Computed values

- MoRh in #166, +2% equibiaxial strain in (0001), other strain components zero: GGA-PBE density of states within about 0.2 eV of the Fermi energy 0.990 states/eV per atom, mean carrier speed at the Fermi energy 5.541 10⁵ m/s, energy relative to the unstrained structure 22.20 meV atom⁻¹, average in-plane normal stress (+ tensile, − compressive) 11.33 GPa
- platinum in #225, P = 3 GPa: GGA-PBEsol V/N 15 A^3/atom; vs observed: Pt (Fm-3m) at ambient pressure: volume = 15.08 Å³/atom (diffraction)
- Pb3SnHf2O9 in P4/mmm: PW91 (remark: doubtful) hole effective mass mh* harmonically averaged over directions 1.727 mₑ
- Zr4Ni3P8 in #115: SevenNet-l3i5 (machine-learned potential) min. optical phonon freq. at Γ (imag. as negative) -80.70 cm⁻¹
- chalcopyrite copper gallium diselenide in #122, -0.8% (001) biaxial strain: DFT-LDA (remark: doubtful: the gap is so narrow that the bands may be crossed or inverted) computed direct gap Eg,dir 0.131 eV; vs observed: unstrained CuGaSe2 (chalcopyrite, I-42d): band gap = 1.68 eV
- rutile germanium dioxide in #136: GGA-PBEsol V/N 9 A^3/atom; vs observed: volume = 9.26 Å³/atom (diffraction)
- tetragonal barium titanate, +0.5% (100) biaxial strain: WC energy relative to the unstrained structure 0.510 meV atom⁻¹, average in-plane normal stress (+ tensile, − compressive) 1.244 GPa
- Co2ZnO3 in #12, AFM, alternating (010) planes: vdW-DF-cx V/N 9 A^3/atom
- Al6PAs5 in #6, -3% (001) biaxial strain: r2SCAN meta-GGA average electron effective mass 0.30 mₑ
- InBP2 in #156: MACE-MPA-0 (machine-learned potential) bulk elastic modulus 70 GPa
- Sn3S2Se4, 2D sheet, in-plane strain: +1.6%, biaxial: GGA-PBEsol (remark: doubtful) average electron effective mass 0.33 mₑ
- TaMo2S5Se, sheet: r2SCAN meta-GGA density of states within about 0.2 eV of the Fermi energy 0.297 states/eV per atom